Simulation summary

tetragonal RuSn2 (I4/mcm) | PET-OMat-S (machine-learned potential) | volume: 20.1 Å³/atom [measured: volume 19.37 Å³/atom (diffraction)]
orthorhombic AlSn3Cu2 (Fmm2), under uniaxial strain of -3.6% in the [010] direction | MACE-MPA-0 (machine-learned potential) | volume: 19.8 Å³/atom